Computed values

HSE06 predicts that LiGaS₂ (#122) has a density of 2.917 g/cm³ and a lattice constant c of 10.32 Å. Experiment gives LiGaS2 (Pna21) a density of 2.94 g/cm³ (calculated X-ray density).
r2SCAN predicts that HfIrGe2 (P4/nmm) has a density of 12.58 g/cm³, a mean distance to the nearest neighbour of 2.673 Å, a lattice constant a of 3.943 Å, a lattice constant c of 8.759 Å and a mean distance from the Ir site to its 4 nearest neighbours of 2.520 Å.
r2SCAN gives Sn2Si3 (Cm) a density of 4.216 g/cm³, a mean distance to the nearest neighbour of 2.458 Å, a lattice constant a of 13.71 Å, a lattice constant b of 4.148 Å, a lattice constant c of 10.18 Å and a β of the conventional cell of 118.9 °.
r2SCAN predicts that CsLuSeTe (#160) has a density of 6.166 g/cm³, a mean distance to the nearest neighbour of 3.100 Å, a lattice constant a of 4.304 Å, a lattice constant c of 25.91 Å and a mean distance from the Lu site to its 6 nearest neighbours of 2.953 Å.
r2SCAN gives InZrCu₄ (#216) a density of 8.754 g/cm³, a mean distance to the nearest neighbour of 2.628 Å, a lattice constant a of 7.042 Å and a mean distance from the Zr site to its 16 nearest neighbours of 2.951 Å.
r2SCAN predicts that HfZrMo₂ (#225) has a density of 10.46 g/cm³, a mean distance to the nearest neighbour of 2.876 Å, a lattice constant a of 6.643 Å and a mean distance from the Zr site to its 8 nearest neighbours of 2.876 Å.
r²SCAN+rVV10 gives TlCuS (#129) a density of 8.112 g/cm³, a mean distance to the nearest neighbour of 2.616 Å, a lattice constant a of 3.855 Å, a lattice constant c of 8.264 Å and a mean distance from the S site to its 4 nearest neighbours of 2.389 Å. In experiments on TlCuS (P4/nmm), a = 3.922, c = 8.123 Å (X-ray diffraction).
r2SCAN gives AlTe (#225) (+0.75% uniaxial deformation along [001]) a density of 5.129 g/cm³, a mean distance to the nearest neighbour of 2.916 Å, a shortest distance from Al to its first shell of neighbours of 2.916 Å, a longest distance from Al to its first shell of neighbours of 2.942 Å and a mean transverse strain of -0.154 %.
r2SCAN gives ScAl3N4 (R3m) a density of 3.316 g/cm³, a mean distance to the nearest neighbour of 1.913 Å, a lattice constant a of 3.166 Å, a lattice constant c of 31.48 Å and a mean distance from the Sc site to its 4 nearest neighbours of 2.046 Å.
r2SCAN gives Ag₂H₆N₂IBr (#6) a density of 4.124 g/cm³, a mean distance to the nearest neighbour of 1.483 Å, a lattice constant a of 4.407 Å, a lattice constant b of 6.039 Å, a lattice constant c of 6.964 Å and a β of the conventional cell of 97.27 °.
r2SCAN predicts that Rb₄H₂O₂BrCl (#6) has a density of 3.220 g/cm³, a mean distance to the nearest neighbour of 2.129 Å, a lattice constant a of 6.813 Å, a lattice constant b of 4.460 Å, a lattice constant c of 8.771 Å and a β of the conventional cell of 108.1 °.
r2SCAN gives IrAlCu2 (P4mm) a density of 11.38 g/cm³, a mean distance to the nearest neighbour of 2.484 Å, a lattice constant a of 3.014 Å, a lattice constant c of 5.562 Å and a mean distance from the Al site to its 12 nearest neighbours of 2.663 Å.
r2SCAN gives LiYRhBi (#216) a density of 8.835 g/cm³, a mean distance to the nearest neighbour of 2.920 Å, a lattice constant a of 6.743 Å and a mean distance from the Bi site to its 8 nearest neighbours of 2.920 Å.
r2SCAN predicts that L12 CrNi₃ (-1% uniaxial deformation along [001]) has a density of 8.645 g/cm³, a mean distance to the nearest neighbour of 2.487 Å, a shortest distance from Cr to its first shell of neighbours of 2.487 Å, a longest distance from Cr to its first shell of neighbours of 2.504 Å and a mean transverse strain of 0.394 %.
r2SCAN predicts that YSH (#187) has a density of 4.449 g/cm³, a mean distance to the nearest neighbour of 2.395 Å, a lattice constant a of 3.745 Å, a lattice constant c of 3.749 Å and a mean distance from the Y site to its 3 nearest neighbours of 2.162 Å.
r2SCAN predicts that TiZr₅ (#12) has a density of 6.325 g/cm³, a mean distance to the nearest neighbour of 3.002 Å, a lattice constant a of 9.624 Å, a lattice constant b of 5.240 Å, a lattice constant c of 6.153 Å and a β of the conventional cell of 121.5 °.
r2SCAN gives rock-salt RaSe (Fm-3m) a density of 6.311 g/cm³, a mean distance to the nearest neighbour of 3.424 Å, a lattice constant a of 6.847 Å and a mean distance from the Se site to its 6 nearest neighbours of 3.424 Å. Experimentally, RaSe (Fm-3m) has a density of 6.43 g/cm³ and a = 6.8 Å.
HSE06 predicts that HgZnCdSe3 (Cc) has a density of 6.303 g/cm³, a mean distance to the nearest neighbour of 2.536 Å, a lattice constant a of 7.341 Å, a lattice constant b of 12.76 Å, a lattice constant c of 7.331 Å and a β of the conventional cell of 109.2 °.
r2SCAN predicts that AlGa3P3As (Pm) has a density of 4.010 g/cm³, a mean distance to the nearest neighbour of 2.372 Å, a lattice constant a of 6.402 Å, a lattice constant b of 3.885 Å, a lattice constant c of 6.726 Å and a β of the conventional cell of 90.05 °.
r2SCAN gives In₄Ga₃N₃As₄ (#160) a density of 5.908 g/cm³, a mean distance to the nearest neighbour of 2.263 Å, a lattice constant a of 3.839 Å, a lattice constant c of 66.72 Å and a mean distance from the N site to its 4 nearest neighbours of 2.232 Å.
r2SCAN gives CuBiSe₂ (#160) a density of 6.403 g/cm³, a mean distance to the nearest neighbour of 2.608 Å, a lattice constant a of 4.095 Å, a lattice constant c of 23.06 Å and a mean distance from the Cu site to its 6 nearest neighbours of 2.805 Å.
r2SCAN predicts that NaRbBi2Te4 (C2) has a density of 5.391 g/cm³, a mean distance to the nearest neighbour of 3.043 Å, a lattice constant a of 9.397 Å, a lattice constant b of 10.08 Å, a lattice constant c of 7.974 Å and a β of the conventional cell of 122.2 °.
r2SCAN predicts that Sr₂WAlO₆ (#225) has a density of 6.910 g/cm³, a mean distance to the nearest neighbour of 2.077 Å, a lattice constant a of 7.738 Å and a mean distance from Sr to its 12 nearest neighbours of 2.736 Å.
r2SCAN predicts that BaIr (R-3m) (at 8 GPa) has a density of 10.81 g/cm³, a mean distance to the nearest neighbour of 2.853 Å, a shortest distance from Ir to its first shell of neighbours of 2.558 Å, a longest distance from Ir to its first shell of neighbours of 2.558 Å and a change in volume of -31.00 %.
rVV10 gives SiSeH₂ (#8) a density of 2.274 g/cm³, a mean distance to the nearest neighbour of 1.627 Å, a lattice constant a of 6.178 Å, a lattice constant b of 3.567 Å, a β of the conventional cell of 108.1 ° and a mean distance from the Se site to its 3 nearest neighbours of 2.504 Å.
r2SCAN gives LaCo₂In₂B (#123) a density of 7.903 g/cm³, a mean distance to the nearest neighbour of 2.409 Å, a lattice constant a of 4.145 Å, a lattice constant c of 6.082 Å and a mean distance from the In site to its 4 nearest neighbours of 2.597 Å.
r2SCAN gives LuTaO₄ (#63) a density of 7.462 g/cm³, a mean distance to the nearest neighbour of 1.900 Å, a lattice constant a of 6.075 Å, a lattice constant b of 8.916 Å, a lattice constant c of 6.901 Å and a mean distance from the Ta site to its 4 nearest neighbours of 1.854 Å. As measured, LuTaO4 (phase not stated) has a density of 9.75 g/cm³.
r2SCAN predicts that ZrPdLi (#42) has a density of 6.600 g/cm³, a mean distance to the nearest neighbour of 2.718 Å and a mean distance from Li to its 10 nearest neighbours of 2.854 Å.
HSE06 predicts that Ag₃AlGa₂Se₆ (#157) has a density of 6.113 g/cm³, a mean distance to the nearest neighbour of 2.555 Å, a lattice constant a of 6.506 Å, a lattice constant c of 7.144 Å, a mean distance from Al to its 6 nearest neighbours of 2.570 Å and a mean distance from Ga to its 6 nearest neighbours of 2.605 Å.
r2SCAN gives CdPtNiZn (I-4m2) a density of 12.33 g/cm³, a mean distance to the nearest neighbour of 2.705 Å, a lattice constant a of 3.989 Å, a lattice constant c of 7.307 Å and a mean distance from the Cd site to its 12 nearest neighbours of 2.743 Å.
r2SCAN predicts that Au₂HgSnTe₄ (#121) has a density of 7.620 g/cm³, a mean distance to the nearest neighbour of 2.758 Å, a lattice constant a of 6.470 Å, a lattice constant c of 12.74 Å and a mean distance from the Sn site to its 4 nearest neighbours of 2.826 Å.
HSE06 gives Si₃GeO₈ (#47) a density of 4.850 g/cm³, a mean distance to the nearest neighbour of 1.777 Å, a lattice constant a of 2.712 Å, a lattice constant b of 5.982 Å, a lattice constant c of 6.012 Å and a mean distance from the Si site to its 6 nearest neighbours of 1.789 Å.